DFT-PBE run on Zn3V in No. 221 finished: C44 = 102.2 GPa, VRH Poisson's ratio = 0.249, polycrystalline longitudinal sound velocity = 5.504 km s⁻¹, polycrystalline transverse sound velocity = 3.181 km s⁻¹, Debye temperature from elastic wave velocities = 437.3 K
PET-MAD-S 1.6 (machine-learned potential) run on Si3Ge2Sn in No. 44, [100] axis strained uniaxially by -1.6% finished: mean atomic volume = 23 Å³/atom
PBE+U run on AgMn2O4 in No. 227 finished: total magnetic moment per atom = 1.0 μB/atom
PBE+D3 run on Rb5PBr2 in P4/mmm finished: harmonic average of the effective mass of holes over crystal directions = 1.930 mₑ
DFT-r2SCAN run on CuAu-type GaInAs2 (remark: without LO-TO splitting) finished: highest optical phonon frequency at Γ = 254 1/cm
SevenNet-0 (machine-learned potential) run on GaInN2 in No. 115, (001) plane strained biaxially by -3% finished: mean atomic volume = 13 Å³/atom
WC run on Na4HgAs2 in R-3m finished: frequency of the lowest Γ-point optical mode (negative values denote imaginary frequencies) = 43.07 1/cm
DFT-PBE run on Ruddlesden-Popper Fe2Sr3O6 in No. 139, (110) plane strained biaxially by -1.2% finished: largest atomic spin magnetic moment = 3.464 μ_B, strain energy per atom = 3.226 meV atom⁻¹, direction-averaged in-plane stress σ_ip (positive for tension) = -2.910 GPa
DFT-PBE run on Ni3IrSi2 in No. 164 finished: mean atomic volume = 12 Å³/atom
AM05 run on rock-salt TlBr in No. 225 finished: harmonic average of the effective mass of holes over crystal directions = 0.360 mₑ [experiment: TlBr (cubic, Pm-3m): hole mass 0.7 m_e (polaron)]
DFT-PBE run on WTa3Hf2C6 in No. 5, +2% axial strain along [100] at fixed cross-section finished: DOS near E_F (about ±0.4 eV) = 0.310 states/eV per atom, strain energy per atom = 7.251 meV atom⁻¹, uniaxial stress (tension positive) = 10.68 GPa
DFT-PBE run on antiperovskite SnSr3O finished: mean atomic volume = 28 Å³/atom
DFT-PBEsol run on NiAs-type MoN in P63/mmc finished: DOS near E_F (about ±0.2 eV) = 0.462 states/eV per atom, mean Fermi velocity ⟨v_F⟩ = 7.021 10⁵ m/s
DFT-r2SCAN run on SnFe2Li3O6 in No. 2 finished: largest atomic spin magnetic moment = 3.870 μ_B
rigid-ion Morse (force field) run on TiZrO4 in No. 166 finished: mean atomic volume = 11 Å³/atom
DFT-PBEsol run on NbLiCl6 in No. 148, [0001] axis strained uniaxially by -1.6% finished: a-axis length = 6.184 angstrom, lattice constant c = 16.47 angstrom, D_calc = 2.854 g/cm3, mean NN distance = 2.375 angstrom, minimum distance from Nb to its nearest neighbors = 2.351 angstrom, longest Nb bond length in the first coordination shell = 2.351 angstrom
DFT-PBE run on Ta2LiKO6 in No. 25, [010] axis strained uniaxially by -1.6% finished: conduction-band effective mass = 0.48 mₑ
DFT-PBEsol run on Sn2Ag3Ni3 in No. 6, [100] axis strained uniaxially by -1.6% finished: longest Ni bond length in the first coordination shell = 2.940 angstrom, average transverse strain = 0.564 %
DFT-PBE run on FeLiN in No. 186 finished: mean atomic volume = 11 Å³/atom
SCAN run on SnAgPd3 in No. 160 finished: DOS near E_F (about ±0.2 eV) = 0.841 states/eV per atom
DFT (LDA) run on BiAuO2 in No. 156 finished: harmonic average of the effective mass of holes over crystal directions = 1.079 mₑ
HSE06@PBE run on cubic CsI, (110) plane strained biaxially by -3.6% finished: calculated minimum vertical band gap = 4.688 eV [experiment: unstrained CsI (Pm-3m): band gap 6.2 eV]
DFT-PBEsol run on AlIn3Sb4 in No. 8 finished: mean atomic volume = 33 Å³/atom
DFT-HSE06 run on AgCuCs6O2 in No. 187, -1.5% (0001) biaxial strain, out-of-plane dimension fixed (remark: doubtful: the k-points may have missed a band edge, or a crossing of bands) finished: calculated E_g = 2.3 eV
DFT-PBEsol run on SnS2, two-dimensional crystal (remark: without LO-TO splitting) finished: highest optical phonon frequency at Γ = 357 1/cm
r2SCAN+D3(BJ)-ATM run on Mo2Nb2O11 in No. 166 (remark: doubtful: it includes the strain energy of another functional's geometry) finished: formation energy from the elements = -2.5 eV atom⁻¹
DFT-PBEsol run on TaMo in R-3m, +1.5% biaxial strain in the (0001) plane finished: DOS near E_F (about ±0.2 eV) = 0.760 states/eV per atom, direction-averaged in-plane stress σ_ip (positive for tension) = 4.803 GPa
PET-OMat-S (machine-learned potential) run on SrPd2As2 in P4/mmm finished: formation energy from the elements = -0.7 eV atom⁻¹
vdW-DF2 run on Hg2SSe in No. 25, keeping the Pb2SSe lattice (remark: doubtful) finished: DOS near E_F (about ±0.2 eV) = 0.103 states/eV per atom
PBE+D3(BJ) run on TiSn2S6 in P-3m1, +2.4% biaxial strain in the (0001) plane, other dimensions held (remark: doubtful) finished: conduction-band effective mass = 0.45 mₑ
DFT-r2SCAN run on ZnCl2 in No. 166 finished: calculated minimum vertical band gap = 5.019 eV
MACE-MPA-0 (machine-learned potential) run on NbTaLi2N4 in No. 12 finished: mean atomic volume = 11 Å³/atom